formula; space group; system; method; result; observed
W3MoO12; Pmm2, orthorhombic; uniaxial strain ε = +1.5% along [010]; DFT (PBEsol); "cell length a 5.263 Å; cell parameter along the b axis 10.76 Å; lattice parameter c 3.942 Å; density ρ 6.243 g/cc; mean nearest-neighbour distance 1.822 Å; minimum distance from O to its nearest neighbors 1.716 Å"; -
Mo4SSe3Te4; Pm, monoclinic; uniaxial strain ε = -2.4% along [010]; r2SCAN+rVV10; "cell length a 5.933 Å; cell parameter along the b axis 3.326 Å; lattice parameter c 13.68 Å; density ρ 7.157 g/cc; mean nearest-neighbour distance 2.560 Å; minimum distance from Se to its nearest neighbors 2.530 Å"; -
NiPt; P-6m2, hexagonal; -; DFT (PBE); "cell length a 2.721 Å; lattice parameter c 4.248 Å; density ρ 15.47 g/cc; mean nearest-neighbour distance 2.642 Å"; -
GeSiO4; P21/c; +0.5% uniaxial strain along [100]; DFT (PBE); "cell length a 5.183 Å; cell parameter along the b axis 4.347 Å; lattice parameter c 5.162 Å; density ρ 5.171 g/cc; mean nearest-neighbour distance 1.795 Å; minimum distance from O to its nearest neighbors 1.769 Å"; -
NbWS2Se2; P-6m2, hexagonal; -; PBE+D3(BJ); "cell length a 3.273 Å; lattice parameter c 12.39 Å; density ρ 7.207 g/cc; mean nearest-neighbour distance 2.500 Å; minimum distance from Nb to its nearest neighbors 2.566 Å; largest Nb–ligand distance in the first coordination shell 2.566 Å"; -
TiCoSi; Pnma, orthorhombic; -; DFT (PBEsol); "cell length a 6.050 Å; cell parameter along the b axis 3.672 Å; lattice parameter c 6.809 Å; density ρ 5.923 g/cc; mean nearest-neighbour distance 2.368 Å"; a = 6.1 Å (powder, Guinier X-ray diffraction, on the paper's own axes)
Ga3PAs2; P3m1, trigonal; +1% biaxial strain parallel to (0001); DFT (PBE); "cell length a 4.045 Å; lattice parameter c 9.770 Å; density ρ 4.676 g/cc; mean nearest-neighbour distance 2.445 Å; minimum distance from P to its nearest neighbors 2.389 Å; largest P–ligand distance in the first coordination shell 2.450 Å"; -
Bi2Pd; I4/mmm, tetragonal; -; PBE+D3(BJ); "cell length a 3.374 Å; lattice parameter c 12.68 Å; density ρ 12.07 g/cc; mean nearest-neighbour distance 2.967 Å; minimum distance from Bi to its nearest neighbors 2.967 Å; largest Bi–ligand distance in the first coordination shell 2.967 Å"; a = 3.362, c = 12.983 Å (body-centred tetragonal beta phase), density 11.87 g/cm³ (β, X-ray density)
BaMn2As2; I4/mmm, tetragonal; -0.5% biaxial strain parallel to (001); DFT (PBEsol); "cell length a 3.990 Å; lattice parameter c 13.08 Å; density ρ 6.330 g/cc; mean nearest-neighbour distance 2.632 Å; minimum distance from Mn to its nearest neighbors 2.446 Å; largest Mn–ligand distance in the first coordination shell 2.446 Å"; unstrained BaMn2As2 (tetragonal ThCr2Si2-type, I4/mmm): a = 4.154, c = 13.415 Å (10 K, neutron powder diffraction)
InVS2Se2; Cm, monoclinic; uniaxial strain ε = +2.25% along [001]; PBE+D3(BJ); "cell length a 11.21 Å; cell parameter along the b axis 3.606 Å; lattice parameter c 6.768 Å; density ρ 4.864 g/cc; mean nearest-neighbour distance 2.435 Å; minimum distance from S to its nearest neighbors 2.325 Å"; -
InAlGa2As2Bi2; Pm; -; DFT (PBEsol); "cell length a 7.064 Å; cell parameter along the b axis 4.306 Å; lattice parameter c 7.459 Å; density ρ 6.214 g/cc; mean nearest-neighbour distance 2.556 Å; lattice parameter β (conventional cell) 90.15 degrees"; -
Mo2AlN3; P-3m1; at 1.5 GPa; DFT (PBEsol); "cell length a 2.817 Å; lattice parameter c 8.040 Å; density ρ 7.841 g/cc; mean nearest-neighbour distance 2.079 Å; mean bond length between the Al site and its 6 nearest neighbours 1.987 Å"; -
AlB7N8; Fmm2, orthorhombic; under an applied pressure of 0.5 GPa; r2SCAN+D3(BJ); "cell length a 5.170 Å; cell parameter along the b axis 12.75 Å; lattice parameter c 8.954 Å; density ρ 2.416 g/cc; mean nearest-neighbour distance 1.470 Å; minimum distance from Al to its nearest neighbors 1.650 Å"; -
Li4Au2AgAl; R-3m, rhombohedral; -; DFT (PBEsol); "cell length a 4.324 Å; lattice parameter c 21.21 Å; density ρ 8.072 g/cc; mean nearest-neighbour distance 2.602 Å"; -
RhPt; R-3m; -1.5% biaxial strain in the (10-10) plane; DFT (PBEsol); "cell length a 2.747 Å; lattice parameter c 13.11 Å; density ρ 17.60 g/cc; mean nearest-neighbour distance 2.684 Å; minimum distance from Pt to its nearest neighbors 2.684 Å; largest Pt–ligand distance in the first coordination shell 2.747 Å"; -
CsAu4Se3; P4/mmm, tetragonal; -; DFT (LDA); "cell length a 4.176 Å; lattice parameter c 10.63 Å; density ρ 10.37 g/cc; mean nearest-neighbour distance 2.737 Å"; -
InGaAl5As7; Cm; -1% uniaxial strain along [010]; DFT (PBE); "cell length a 17.93 Å; cell parameter along the b axis 4.058 Å; lattice parameter c 10.06 Å; density ρ 4.135 g/cc; mean nearest-neighbour distance 2.488 Å; minimum distance from Al to its nearest neighbors 2.465 Å"; -
La2RuAlO6; P4/mmm; at 3 GPa; DFT (PBEsol); "cell length a 3.835 Å; lattice parameter c 7.657 Å; density ρ 7.399 g/cc; mean nearest-neighbour distance 2.047 Å; mean bond length between the Ru site and its 6 nearest neighbours 1.944 Å"; -
La11Co4Ge6; C2/m; -; DFT (PBE); "cell length a 18.73 Å; cell parameter along the b axis 4.338 Å; lattice parameter c 14.18 Å; lattice parameter β (conventional cell) 105.9 degrees"; -
orthorhombic tridymite (SiO2); C2221, orthorhombic; uniaxial strain ε = -0.75% along [100]; DFT (PBE); "cell length a 4.989 Å; cell parameter along the b axis 8.914 Å; lattice parameter c 8.373 Å; density ρ 2.143 g/cc; mean nearest-neighbour distance 1.631 Å; minimum distance from Si to its nearest neighbors 1.625 Å"; "SiO2 (C2221): a = 5.034, b = 8.755, c = 8.212 Å (diffraction, on the paper's own axes); unstrained SiO2 (α-tridymite, C2221): density 2.26 g/cm³ (natural mineral)"
ScGa2PO7; Cm, monoclinic; uniaxial strain ε = +0.75% along [010]; DFT (LDA); "cell length a 6.463 Å; cell parameter along the b axis 7.701 Å; lattice parameter c 5.353 Å; density ρ 4.316 g/cc; mean nearest-neighbour distance 1.710 Å; minimum distance from P to its nearest neighbors 1.521 Å"; -
Y2InGa3N6; P31m; -; DFT (PBEsol); "cell length a 5.945 Å; lattice parameter c 5.548 Å; density ρ 5.728 g/cc; mean nearest-neighbour distance 2.008 Å"; -
W2GeSi3; C2/m, monoclinic; -; DFT (PBEsol); "cell length a 9.141 Å; cell parameter along the b axis 9.146 Å; lattice parameter c 4.569 Å; density ρ 10.53 g/cc; mean nearest-neighbour distance 2.613 Å; lattice parameter β (conventional cell) 119.9 degrees"; -
InGa2P2As; P3m1, trigonal; under an applied pressure of 2 GPa; DFT (r2SCAN); "cell length a 3.965 Å; lattice parameter c 9.813 Å; density ρ 4.862 g/cc; mean nearest-neighbour distance 2.406 Å; minimum distance from Ga to its nearest neighbors 2.348 Å; largest Ga–ligand distance in the first coordination shell 2.416 Å"; -